Calculated properties

The (001) surface of LaCu2Ge2 (I4/mmm) was studied in r²SCAN+rVV10, where its vacuum work function equals 2.64 eV. The (10-10) surface of MgNi3B2 (P6222) was studied in DFT-r2SCAN (remark: on the MgNi side of (10−10), nearest to Ni), where its final-state energy for H2 dissociation onto adjacent sites (r2SCAN) equals -1.56 eV. RbLiSc2O4 (R-3m) was studied in DFT-r2SCAN, where its total magnetic moment per atom equals 0.00 μB/atom. a (10-12)-oriented LaAgPb surface (P6_3mc) was studied in DFT-r2SCAN, where its molecular CH4 adsorption energy (DFT, r2SCAN) equals -0.23 eV. Within DD-r²SCANH, LiSi5BO12 (P2) is found to have a calculated E_gap of 9.51 eV. Within DFT-r2SCAN, TaNbC2 (I4_1/amd) is found to have a crystallographic density D_x of 11.06 g/cm³, an energy relative to competing phases of 22 meV/atom, a cohesive energy (E_coh) of 8.07 eV atom⁻¹ and a DOS at E_F of 0.32 per eV per atom. Within DFT-r2SCAN, Al6C3N2 (R-3m) is found to have a volume per atom of 11.2 Å³/atom. When it is measured, the volume is 11.08 Å³/atom (diffraction). Within r²SCAN+rVV10, SrCaBe4As4 (P-3m1) is found to have a ΔE_f of -0.75 eV atom⁻¹. Within RPBE, a (010)-oriented AcRuGe2 surface (Cmcm) is found to have a H adsorption energy (RPBE) of -0.23 eV, a CO adsorption energy (RPBE) of -0.42 eV and a ΔE(*H) − ΔE(*CO) (GGA-RPBE) of 0.19 eV. SmPdCd (P-62m) was studied in DFT-r2SCAN, where its volume per atom equals 22.3 Å³/atom. KLaTe2 (R-3m) was studied in DFT-HSE06, where its calculated E_gap equals 2.20 eV. CaPd6Cd (Pmma) was studied in DFT-r2SCAN, where its volume per atom equals 16.5 Å³/atom.